Calculated properties

MgSiN<sub>2</sub> (space group R3m) was studied in AM05, where its electron effective mass equals 0.26 mₑ.
Within r²SCAN, cubic LaCoO3 (space group Pm-3m) (remark: doubtful) is found to have a largest local spin magnetic moment μ<sub>spin</sub> of 1.580 μB.
the Au-Cu-In-Sn compound Au<sub>4</sub>CuIn<sub>2</sub>Sn (space group Pmm2) was studied in PET-OMat-S (machine-learned potential), where its mean atomic volume equals 20.6 Å3/atom.
Within RPBE, rutile-type WO<sub>2</sub> is found to have a N(E) within ~0.2 eV of E<sub>F</sub> of 0.273 states/eV per atom.
Within r²SCAN, NaLiCu<sub>2</sub>Se<sub>2</sub> (sodium lithium copper selenide) (space group P4mm) (+3% [001] uniaxial strain, lateral dimensions fixed) is found to have a theoretical E<sub>g</sub>^dir of 0.819 eV.
An isolated sheet of GeSb<sub>2</sub>STe<sub>3</sub> (uniaxially strained by +0.8% along a shortest lattice vector) was studied in HSE06 (remark: doubtful), where its CBM depth below vacuum equals 4.18 eV.
Experiment gives NiSi (Pnma) at ambient pressure a volume of 12.15 Å³/atom (diffraction). NiSi (space group Pmmn) (at 8 GPa) was studied in MACE-MPA-0 (machine-learned potential) (remark: doubtful: it relaxed to a cell whose proportions differ from the given one's by over 8%), where its mean atomic volume equals 11.1 Å3/atom.
Within PBE, CdSeO<sub>4</sub> (space group Cmcm) is found to have a mean atomic volume of 15.2 Å3/atom.
Within r²SCAN, AlZr<sub>2</sub>NbO<sub>8</sub> (aluminum zirconium niobium oxide) (space group I-4) (-3% [001] uniaxial strain, lateral dimensions fixed) is found to have an elastic strain energy of 11.51 meV per atom and an applied uniaxial stress (σ > 0 for tension) of -11.46 GPa.
Within PBEsol, Pt<sub>2</sub>Ge (platinum germanide) (space group Pnma) (lattice parameters set to Ni<sub>2</sub>Ge values) is found to have a N(E) within ~0.4 eV of E<sub>F</sub> of 0.311 states/eV per atom.
Within PBEsol, LiVO<sub>2</sub> (lithium vanadium oxide) (space group P4/mmm) (remark: not the ground state) is found to have a formation energy per atom of -2.25 eV per atom.
Within PBEsol, a sheet of WSe2 is found to have a WF of 4.97 eV.
Within HSEsol, Mg<sub>2</sub>SnSiO<sub>6</sub> (space group R3) (+3.6% [0001] uniaxial strain, lateral dimensions fixed) is found to have a theoretical E<sub>g</sub>^dir of 4.916 eV.
Within PBEsol, Co2Al3 (space group R-3m) is found to have a lattice constant a of 2.726 Å, a cell parameter along the c axis of 29.71 Å, a mass per unit volume of 5.178 g/cm3 and an average nearest-neighbor distance of 2.436 Å.
In the lab, CaSnO3 (Pm-3m) shows a volume of 10.97 Å³/atom (diffraction). Within PBEsol, cubic perovskite CaSnO3 (space group Pm-3m) is found to have a mean atomic volume of 13.0 Å3/atom.
Within PBEsol, LiBiZrTiO<sub>6</sub> (space group Cm) is found to have a harmonic mean of the directional hole effective masses of 1.817 mₑ.
In<sub>3</sub>Ga<sub>3</sub>Se<sub>5</sub>Te (space group Cm) was studied in HSE06@PBE, where its theoretical band gap E<sub>g</sub> equals 1.04 eV.
Within LDA, ScCu<sub>3</sub>In<sub>2</sub>O<sub>6</sub> (scandium copper indium oxide) (space group C2/m) (uniaxial [010] strain of +1.5%) is found to have a theoretical E<sub>g</sub>^dir of 1.382 eV.
Sn2Si5 (space group R3m) was studied in PET-OMAD-S (machine-learned potential), where its bulk elastic modulus equals 68 GPa.
Within PET-MAD-S 1.6 (machine-learned potential), Sn<sub>2</sub>CdTe<sub>3</sub> (tin cadmium telluride) (space group P-3m1) is found to have a mean atomic volume of 31.0 Å3/atom.
Within PBE+D3(BJ), Bi<sub>2</sub>Sb<sub>2</sub>Se<sub>3</sub>STe<sub>2</sub> (space group Pm) is found to have a mean atomic volume of 28.5 Å3/atom.
Hf5ZrN6 (space group P-6m2) (-1% biaxial strain in the (0001) plane) was studied in PBEsol, where its theoretical band gap E<sub>g</sub> equals 0.00 eV.
TiTaO<sub>4</sub> (titanium tantalum oxide) (space group Cmmm) was studied in HSE06, where its theoretical band gap E<sub>g</sub> equals 0.00 eV.
Within LDA, LiBSe2 (space group P3m1) is found to have a mean atomic volume of 17.2 Å3/atom.
Within PBE, SnSi<sub>6</sub>Ge<sub>7</sub> (space group C2) (-0.5% equibiaxial strain in (100)) (remark: doubtful: it includes the strain energy of another functional's geometry) is found to have an elastic strain energy of 3.067 meV per atom.
Measurements on TiO2 (anatase, I41/amd) find a hole mass of 0.8 m_e. TiO<sub>2</sub> (titanium oxide) (space group P3<sub>1</sub>21) was studied in PBE (remark: doubtful), where its harmonic mean of the directional hole effective masses equals 1.659 mₑ.
Ta<sub>2</sub>TiC<sub>3</sub> (tantalum titanium carbide) (space group P-3m1) (uniaxial [0001] strain of +3%) was studied in PBEsol, where its lattice constant a equals 3.093 Å, its cell parameter along the c axis equals 7.824 Å, its mass per unit volume equals 11.42 g/cm3, its average nearest-neighbor distance equals 2.205 Å, its smallest first-neighbour distance of carbon equals 2.194 Å and its maximum first-shell C–neighbour separation r<sub>max</sub> equals 2.229 Å.
In experiments on MgO (Fm-3m), the volume is 9.35 Å³/atom (300 K, diffraction). Within AM05, MgO (space group Fm-3m) is found to have a mean atomic volume of 9.6 Å3/atom.
Experiment gives MnO2 (P42/mnm) a volume of 9.25 Å³/atom (diffraction). beta-MnO2 (space group P42/mnm) was studied in MACE-MPA-0 (machine-learned potential), where its mean atomic volume equals 9.8 Å3/atom.
Within rSCAN, the Co-Au-Cu compound CoAuCu (space group P3m1) (under an applied pressure of 10 GPa) is found to have a magnetic moment of 0.00 Bohr magnetons per atom.
Sn<sub>2</sub>GeTe<sub>3</sub> (space group P-3m1) (-2% equibiaxial strain in (0001)) was studied in PBEsol, where its lattice constant a equals 4.235 Å, its cell parameter along the c axis equals 11.06 Å, its mass per unit volume equals 6.698 g/cm3, its average nearest-neighbor distance equals 3.035 Å, its smallest first-neighbour distance of tellurium equals 2.956 Å and its maximum first-shell Te–neighbour separation r<sub>max</sub> equals 3.122 Å.
Al3N2P (space group P3m1) was studied in r²SCAN, where its mean atomic volume equals 13.2 Å3/atom.